Simulation summary

DFT-PBEsol predicts that a B substitutional (B_C) in a sheet of carbon (1 of 32 replaced) (remark: doubtful: the k-mesh, or the interpolation on it, may be too coarse) has a substitution energy of 1.45 eV.

DFT (LDA) gives Sc2In2Al3GaO12 in R3 (remark: doubtful: it includes the strain energy of another functional's geometry) a ΔE_mix vs. R3 ScInAl2O6 and R3 ScInGa2O6 of 2.669 meV/atom.

DFT-PBEsol predicts that rhombohedral MoTa in R-3m has a density of states within about 0.4 eV of the Fermi energy of 0.745 states/eV per atom.

DFT-PBEsol gives an Al dopant on a Si site (Al_Si) (site 1 of 2) in monoclinic ordered Sn0.25Si0.75O2 in C2 (1 of 6 replaced) a total spin magnetic moment of the cell of 1.001 Bohr magnetons and a largest local magnetic moment (spin contribution) of 0.134 Bohr magnetons.

DFT-PBEsol predicts that V substituting for Zr in BaSrZrTiO6 in P42/m (1 in 4) has a total spin magnetic moment of the cell of 1 Bohr magnetons and a largest local magnetic moment (spin contribution) of 0.653 Bohr magnetons.

DFT-r2SCAN gives orthorhombic CGeMgSe in Pmm2 (remark: doubtful) a harmonic average of the effective mass of holes over crystal directions of 0.591 m₀.

PBE+D3(BJ) predicts that Ag substituting for Ge in rutile GeO2 in P42/mnm (12.5% Ag) (remark: doubtful) has a total spin magnetic moment of the cell of 0.499 Bohr magnetons and a largest local magnetic moment (spin contribution) of 0.170 Bohr magnetons.

DFT-PBEsol predicts that Mg substituting for Ag in Y2CoAgSb2 in R3m (1 in 4) has a lattice constant a of 4.561 Å, a lattice constant c of 22.46 Å, a doped-site bond distance d_avg, averaged over the 8 nearest neighbours of 2.915 Å and a relative variation of the volume per atom of 1.062 %.

DFT-PBE gives a (001) film of MoNi (~11 Å thick ({001} of the parent tetragonal lattice), outermost Mo replaced by Nb) a density of states within about 0.2 eV of the Fermi energy of 1.196 states/eV per atom, a spin polarization P close to the Fermi level of 0.44 % and a largest local magnetic moment (spin contribution) of 0.027 Bohr magnetons.

DFT-r2SCAN predicts that the orthorhombic ordered W0.75Mo0.25Si2 (010) surface in Cmmm (3.9 Å thick film) has a work function Φ of 4.52 eV.

HSEsol gives trigonal Cd8SSe4Te3 in P3m1 a calculated max. energy gap near EF of 0.684 eV and a calculated E_gap (HOMO-LUMO) of 0.684 eV.

DFT-r2SCAN gives a (10-10) film of TiS (about 8 Å thick) a density of states within about 0.2 eV of the Fermi energy of 0.961 states/eV per atom.

DFT-PBE gives Cu substituting for Ni in NiAl3 in P-6m2 (25% Cu) a density of states within about 0.4 eV of the Fermi energy of 0.420 states/eV per atom.

DFT (LDA) predicts that the rhombohedral ordered Mg0.5Zn0.5O (11-20) surface in R-3m (7.4 Å thick film) has a surface energy of 2.12 J/m^2.

r²SCAN+D3(BJ) predicts that a neutral In vacancy defect (Vac_In) (site 2 of 6) in triclinic In6SSe5 in P1 (supercell size: 36 atoms, reference: pure elements) has a ΔEf of 2.87 eV.

DFT-PBE predicts that Pb substituting for Al (4-fold site) in Pt2TiAl6 in C2/m (1 in 24) has a substitution energy of 2.10 eV.

When Cu (Fm-3m) is measured, the volume is 11.81 Å³/atom (diffraction). EAM (force field) predicts that hcp copper has an average volume per atom of 11.9 Å3/atom.

DFT-PBEsol predicts that tetragonal N4S3SeTa4 in I4mm has a formation energy from the elements of -0.95 eV/atom.

In the lab, NaBr (Fm-3m) shows a surface energy of 0.178 J/m² ((001) face, extrapolated to 0 K, cleavage or contact angle). DFT-PBE gives the rock-salt sodium bromide (110) surface in Fm-3m (8.5 Å thick film) a surface energy of 0.25 J/m^2.

rVV10 predicts that WMoO6 in Pmn21 has a formation energy from the elements of -2.17 eV/atom.

DFT-r2SCAN gives the cubic CoTi (110) surface in Pm-3m (6.2 Å thick film) (remark: doubtful) a work function Φ of 4.24 eV.

In experiments on WP2 (Cmc21), the volume is 14.64 Å³/atom (diffraction). PET-MAD-S 1.6 (machine-learned potential) gives β-tungsten diphosphide an average volume per atom of 14.8 Å3/atom.

MACE-MPA-0 (machine-learned potential) gives Zr substituting for Ti in TiSi in Cmmm (1 in 16) a substitution energy of 0.16 eV.

PBE+D3(BJ) gives the tetragonal CGeSi2 (100) surface in P-4m2 (15.6 Å thick film) a calculated bandgap of 0.00 eV.

DFT-PBE gives the (11-20) surface of NaBiF4 in R-3m (4.0 Å film) an E_vac − E_VBM of 6.73 eV.

DFT-PBE gives Ba2ScNbO6 in P4/mmm an average volume per atom of 14.4 Å3/atom.

DFT (LDA) predicts that the CsCl-type CuPd (110) surface (6.4 Å thick film) has a work function Φ of 5.36 eV.

r²SCAN+D3(BJ) predicts that a Se dopant on a Cl site (Se_Cl) in alpha-beryllium chloride in Ibam (1 of 20 replaced) has a lattice constant a of 5.151 Å, a lattice parameter b of 9.848 Å, a lattice constant c of 5.213 Å, a doped-site bond distance d_avg, averaged over the 2 nearest neighbours of 2.206 Å and a relative variation of the volume per atom of 0.798 %.

optB88-vdW gives Zn5S4Se in R3m (remark: doubtful: it includes the strain energy of another functional's geometry) a formation energy from the elements of -0.91 eV/atom.

PBE+D3(BJ) gives a sheet of tetragonal CuO2Sn in P4mm (thickness of 3 layers) (remark: doubtful) an energy of cleavage of 0.48 J/m^2.

In the lab, RbBr (Fm-3m) shows a = 6.85 Å. DFT-r2SCAN gives rock-salt RbBr in Fm-3m a lattice constant a of 6.927 Å.

DFT-PBE predicts that a neutral Ga vacancy defect (Vac_Ga) (8-fold site) in rhombohedral Ga2Li4PdPt in R3m (supercell size: 32 atoms, reference: pure elements) has a ΔEf of 1.78 eV.